Computed values

We ran r²SCAN linear response, Monte Carlo on BaSrTc2O6 (Fm-3m) (transition: Néel) and found that its T_N (linear response) is 899 K.
When CsFeO2 (Ima2) is calculated with r²SCAN linear response, Monte Carlo, the T_N (linear response) is 1055 K.
We ran r²SCAN linear response, Monte Carlo on BiOsO4 (C2/c) (transition: Néel) and found that its T_N (linear response) is 411 K.
We ran r²SCAN linear response, Monte Carlo on potassium hexachloromolybdate(IV) (K2MoCl6) (C2/m) and found that its T_N (linear response) is 25 K.
When Co2KO5Y (P4/mmm) is calculated with r²SCAN linear response, Monte Carlo, the T_N (linear response) is 900 K.
When Na2CoS2 (P-4m2) is calculated with r²SCAN linear response, Monte Carlo, the T_N (linear response) is 179 K.
We ran PBE+U linear response, Monte Carlo on RbCoF4 (P4/mmm) (transition: Néel) and found that its T_N (linear response) is 303 K.
When Cl5N3RbRe (Immm) (transition: Néel) is calculated with r²SCAN linear response, Monte Carlo, the T_N (linear response) is 61 K.
When K2CuPtO4 (Cmmm) is calculated with r²SCAN linear response, Monte Carlo, the T_N (linear response) is 165 K.
We ran r²SCAN linear response, Monte Carlo on As2NiO6 (P-31m) and found that its T_N (linear response) is 31 K. As measured, it has a Néel temperature of 30 K.
We ran r²SCAN linear response, Monte Carlo on I2Mn2PtTe3 (P6_3/mmc) (transition: Néel) and found that its T_N (linear response) is 131 K.
When RbKPd2F6 (Fm-3m) is calculated with r²SCAN linear response, Monte Carlo, the T_N (linear response) is 802 K.
We ran r²SCAN linear response, Monte Carlo on Ba3Mo2N2O5 (I4/mmm) and found that its T_N (linear response) is 191 K.